Zr2S (P63/mmc) (+1.5% uniaxial strain along [0001]) was studied in r2SCAN+SOC, where its calculated band gap equals 0.00 eV.

MoNi2Al (P4/mmm) (+1.5% shear strain between [110] and [001]) was studied in HSE, where its calculated band gap equals 0.00 eV.

Within GGA-PBEsol, trigonal SrLaAg2Ga2 (P-3m1) is found to have a volume of 24.0 Å³/atom.

Within PET-OMat-S (machine-learned potential), Hg2SeS (Cmmm) is found to have a highest zone-centre vibration of the computed cell of 246.0 cm⁻¹ and an energy of mixing from HgS and HgSe in the P42/mnm structure of 2.548 meV/atom.

tetragonal PdNiGe (P4/nmm) (+1.5% (110) biaxial strain) was studied in HSE12s, where its calculated band gap equals 0.00 eV.

cubic Au3Cu (Pm-3m) (+2.4% shear deformation between [110] and [001]) was studied in HISS, where its calculated band gap equals 0.00 eV. Measurements on unstrained Au3Cu (ordered L1_2, Pm-3m) find a band gap of 0 eV (metallic, no gap).

Within WC, tetragonal YCu3P (P4mm) is found to have a calculated band gap of 0.00 eV.

Within LDA+U, CuSeO3 (P-1) (at 8 GPa) (remark: not the ground state) is found to have a largest spin moment on one atom of 0.625 μB. Experiment gives CuSeO3 (monoclinic, P21/c) at ambient pressure an ordered moment of 0.46 μB (for Cu, 1.5 K, neutron diffraction).

Within vdW-DF-C09, antifluorite Mg2Si is found to have a lowest optical phonon at the zone centre (negative if imaginary) of 284.5 cm⁻¹.

SrLaPd2Sb2 (P-3m1) was studied in GGA-PBEsol, where its density of states within about 0.2 eV of the Fermi level equals 0.402 states/eV per atom.

rhombohedral SnZrI6 (R-3) was studied in HSE, where its volume equals 41.6 Å³/atom.

Within rSCAN, trigonal NaLiTiF6 (P312) (remark: doubtful: it includes the strain energy of another functional's geometry) is found to have a formation energy of -3.46 eV/atom.

KLiO (Cmce) (+2.25% shear strain between [100] and [010]) was studied in HSE, where its calculated band gap equals 4.12 eV.

triclinic Hf3STe4Se (P1) was studied in optB88-vdW (remark: doubtful: it includes the strain energy of another functional's geometry), where its formation energy equals -1.08 eV/atom.

monoclinic ordered Cs0.5Rb0.5KAuSb (Pm) (-1.5% (001) biaxial strain) was studied in GGA-PBEsol, where its energy relative to the unstrained cell equals 0.694 meV/atom and its mean in-plane stress, positive in tension equals -0.209 GPa.

Within MACE-MPA-0 (machine-learned potential), wolframite-type InVO4 (+3% (001) biaxial strain) is found to have an energy relative to the unstrained cell of 13.81 meV/atom and a mean in-plane stress, positive in tension of 6.013 GPa.